## rhombohedral Al₄C₃ (R3̄m, #166)
r2SCAN results
remark: without LO-TO splitting
highest optical phonon frequency at Γ: 886 cm-1
expt.: highest zone-centre phonon = 864.4 cm⁻¹ (powder, Raman)

## Zr₂Ge (I4/mcm, #140)
r2SCAN+SOC results
calculated band gap: 0.0 eV

## WO₃ (P2₁/c, #14), [001], [010] shear strain component = +3.6%
r2SCAN results
distance from O to its farthest first-shell neighbor: 2.028 Å

## AgSnGaF₆ (P312, #149), under biaxial strain of -2% in the (112̄0) plane
r2SCAN results
lattice constant a: 5.670 Å
c: 4.739 Å
crystallographic density Dx: 5.022 g/cm³
mean nearest-neighbour (NN) spacing: 1.995 Å
minimum first-shell coordination distance d_min of Ga: 1.872 Å
distance from Ga to its farthest first-shell neighbor: 1.942 Å

## HfIrRh₂ (P4/mmm, #123)
PET-OMAD-S (machine-learned potential) results
remark: without LO-TO splitting
highest optical phonon frequency at Γ: 206 cm-1

## NbV₂SiC₄ (P3m1, #156)
PBEsol results
remark: without LO-TO splitting
highest optical phonon frequency at Γ: 740 cm-1

## HgI₂ (Cmc2₁, #36), at 1 gigapascals
r2SCAN+D3(BJ) results
calculated band gap: 1.9 eV
expt.: HgI2 (β, Cmc21) at ambient pressure: band gap = 2.39 eV

## Ba₂PbF₆ (Immm, #71)
r2SCAN results
lattice constant a: 4.324 Å
b: 6.103 Å
c: 12.92 Å
crystallographic density Dx: 5.806 g/cm³
mean nearest-neighbour (NN) spacing: 2.601 Å

## ZnMoN2 (P63/mmc), -1.5% biaxial strain in the (10-10) plane
PBEsol results
atomic volume: 9 Å^3/atom

## Zr3MoPt2 (P4/mmm)
HSE06 results
remark: doubtful: it includes the strain energy of another functional's geometry
E_f: -0.8 eV atom⁻¹

## HfPtSSe₃ (P3m1, #156), under biaxial strain of +3% in the (0001) plane
r2SCAN+D3(BJ) results
energy difference ΔE with respect to the unstrained lattice: 20.91 meV atom⁻¹
average in-plane stress (σxx + σyy)/2 (tensile > 0): 4.732 GPa

## Ti₂MoGa (P4/mmm, #123)
PBEsol results
remark: without LO-TO splitting
highest optical phonon frequency at Γ: 286 cm-1

## Fr₂KSbH₂F₄ (I4/mmm, #139)
PBEsol results
E_f: -1.7 eV atom⁻¹

## zinc-blende ZnTe, +1% strain applied along the [111] axis
PET-OMat-S (machine-learned potential) results
atomic volume: 30 Å^3/atom
expt.: unstrained ZnTe (F-43m): volume = 28.22 Å³/atom (diffraction)

## ordered Mg₀.₅Zn₀.₅Se₀.₂₅Te₀.₇₅ (P4̄m2, #115), with the lattice vectors of Cd₂Zn₂SeTe₃
r2SCAN results
remark: without LO-TO splitting
highest optical phonon frequency at Γ: 303 cm-1

## SiP (C2/m, #12)
PET-MAD-S 1.6+D3(BJ) (machine-learned potential) results
remark: without LO-TO splitting
highest optical phonon frequency at Γ: 526 cm-1
expt.: SiP (Cmc21): highest zone-centre phonon = 554 cm⁻¹ (polarised Raman)

## Fr₂PI₅ (I4mm, #107)
r2SCAN+D3(BJ)-ATM results
atomic volume: 49 Å^3/atom

## CrMnAl (I4mm)
PBEsol results
elastic stiffness constant C13: 147.7 GPa
elastic stiffness constant C33: 310.3 GPa
elastic stiffness constant C44: 154.2 GPa
ν_VRH: 0.230
longitudinal sound speed in the polycrystalline material: 7.939 km s⁻¹
isotropic aggregate VS: 4.702 km s⁻¹

## RuPt₂AuAl₂ (P4̄m2, #115)
PBEsol results
atomic volume: 17 Å^3/atom

## Rb4BiAsSb4 (Fmm2)
PET-MAD-S 1.6 (machine-learned potential) results
remark: doubtful: it relaxed to a cell whose proportions differ from the given one's by over 8%
E_f: -0.5 eV atom⁻¹

## Fe₂CoIr₆ (P3̄1m, #162), under biaxial strain of +3% in the (0001) plane
PBEsol results
lattice constant a: 4.764 Å
c: 6.285 Å
crystallographic density Dx: 17.80 g/cm³
mean nearest-neighbour (NN) spacing: 2.569 Å
minimum first-shell coordination distance d_min of Ir: 2.569 Å
distance from Ir to its farthest first-shell neighbor: 2.752 Å

## Sn2AsSe (R-3m), on the lattice of Sn2AsTe
PBEsol results
calculated band gap: 0.0 eV

## Y₃ZrN₄ (Cmmm, #65)
r2SCAN+rVV10 results
N(E) within ~0.2 eV of EF: 0.142 states/eV per atom

## In₂BiSbSe₄ (P2/m, #10), under biaxial strain of +0.8% in the (001) plane
PET-OMAD-S (machine-learned potential) results
energy difference ΔE with respect to the unstrained lattice: 0.360 meV atom⁻¹
average in-plane stress (σxx + σyy)/2 (tensile > 0): 0.265 GPa